[DFT-r2SCAN] monoclinic AgGe2Te3 [#15], under biaxial strain of -2% in the (010) plane: density of states within about 0.4 eV of the Fermi level = 0.410 states/eV per atom, energy relative to the unstrained cell = 6.741 meV/atom, mean in-plane stress, positive in tension = -2.035 GPa
[HISS] V4Rh4As3P [Pm]: density of states within about 0.4 eV of the Fermi level = 0.310 states/eV per atom, spin polarisation near the Fermi level = -32.69 %, largest spin moment on one atom = 2.333 μB
[DFT (LDA)] hexagonal ScCo2C [#180], at 10 gigapascals: density of states within about 0.4 eV of the Fermi level = 0.842 states/eV per atom
[DFT-PBEsol] tetragonal MoNi5Si6 [#99]: density of states within about 0.4 eV of the Fermi level = 0.364 states/eV per atom
[OFR2] CrAu4 [I4/m], spins up-up-down: density of states within about 0.4 eV of the Fermi level = 0.445 states/eV per atom, spin polarisation near the Fermi level = 9.49 %, largest spin moment on one atom = 3.672 μB, energy relative to the parallel start = -26.65 meV per Cr atom [expt.: CrAu4 (Au4X structure, I4/m): ordered moment = 3.2 μB (for Cr, literature magnetic measurement)]
[rev-vdW-DF2] ZrNbMo2S8 [P-6m2]: density of states within about 0.4 eV of the Fermi level = 0.320 states/eV per atom
[rev-vdW-DF2] tetragonal Fe7Co3PdNi3 [#99]: density of states within about 0.4 eV of the Fermi level = 1.035 states/eV per atom, spin polarisation near the Fermi level = -43.18 %, largest spin moment on one atom = 2.690 μB
[AM05] rhombohedral Pd3AuSn2Sb6 [#148]: density of states within about 0.4 eV of the Fermi level = 0.465 states/eV per atom
[DFT-HSE06] tetragonal Pd2Ni [#139], ferromagnetic (101) sheets with alternating magnetization (remark: doubtful: the cells may be in different spin or electronic states, so their differences needn't come from the stated change): density of states within about 0.4 eV of the Fermi level = 0.409 states/eV per atom, largest spin moment on one atom = 1.488 μB
[optB86b-vdW] trigonal BaLuP2O8 [#164], under biaxial strain of +1% in the (0001) plane: density of states within about 0.4 eV of the Fermi level = 0.796 states/eV per atom
[DFT-PBEsol] orthorhombic VMo3B4 [#36], Cmc21-ordered, unlike-pair fraction 50%: density of states within about 0.4 eV of the Fermi level = 0.521 states/eV per atom, shear modulus (Hill average) = 181.4 GPa, Young's modulus (Hill average) = 457.4 GPa, highest zone-centre vibration of the computed cell = 735.6 cm⁻¹, energy relative to the Pm order = 3.788 meV/atom, Poisson's ratio (Hill average) = 0.260
[vdW-DF] orthorhombic MgNi2O5 [#63], non-spin-polarized: density of states within about 0.4 eV of the Fermi level = 0.771 states/eV per atom
[DFT (LDA)] WTa3S7Te [Pm]: density of states within about 0.4 eV of the Fermi level = 0.561 states/eV per atom
[LDA (VWN)] tetragonal Mg2GdCu [#139]: density of states within about 0.4 eV of the Fermi level = 1.086 states/eV per atom, largest spin moment on one atom = 7.067 μB
[vdW-DF] monoclinic Pd8AuGe2 [#12], under biaxial strain of +3% in the (001) plane: density of states within about 0.4 eV of the Fermi level = 0.455 states/eV per atom
[rMS-RPBEl] hexagonal Hf6SnBi2 [#174]: density of states within about 0.4 eV of the Fermi level = 0.655 states/eV per atom